Simulation summary

RbTi2(PO4)3 [R-3c]; r2SCAN+D3; unit-cell parameter a 8.306 angstrom; lattice constant c 23.634 angstrom; vs observed: a = 8.29, c = 23.53 Å (295 K, diffraction)
Cs$_2$Sb [#62], structure from r2SCAN with the rVV10 vdW correction; B3LYP; computed smallest direct gap 1.39 eV
YbCl$_2$ (ytterbium dichloride) [#61]; MACE-MPA-0 (a learned potential that was trained on PBE), at its own relaxed structure and not DFT's; enthalpy of formation -2.5 eV per atom; vs observed: formation enthalpy = -800 kJ/mol (298 K)
LiH [Fm-3m]; r2SCAN0; stiffness matrix element C33 86.3 GPa; stiffness matrix element C44 53.1 GPa; stiffness matrix element C66 53.1 GPa; vs observed: C44 = 47.2 GPa (0 K, adiabatic, 7Li isotope)
BaGa4Se7 [Pc]; B3LYP; computed band-gap energy 2.6 eV; vs observed: band gap = 2.91 eV (80 K)
1T-chromium ditelluride; HSEsol (remark: in its own antiferromagnetic order); net magnetization 0.0 μB/atom; vs observed: saturation moment per atom = 0.5667 μB
spinel Mn ferrite [#227], after r2SCAN+U structural relaxation; HSE06 (remark: on the structure from r²SCAN+U); optical permittivity ε$_{opt}$ 5.33
rock-salt cobalt monoxide; r2SCAN+D4; enthalpy of formation -1.1 eV per atom; vs observed: formation enthalpy = -239.3 kJ/mol, or -1.24 eV/atom (cubic, 298 K)
CuSiO$_3$·H$_2$O [#148]; LAK; mean atomic volume 10 A^3/atom; vs observed: volume = 9.99 Å³/atom (diffraction)
orthorhombic lead dichloride; optB88-vdW; enthalpy of formation -1.4 eV per atom; vs observed: formation enthalpy = -359.5 kJ/mol, or -1.242 eV per atom (at 298 K)
NaBa2Cu3S5 [C2/m]; PBEsol; mean atomic volume 20 A^3/atom; vs observed: volume = 21.12 Å³/atom (150 K, diffraction)
CeNiC$_2$ [#38]; revPBE+D3; mean atomic volume 13 A^3/atom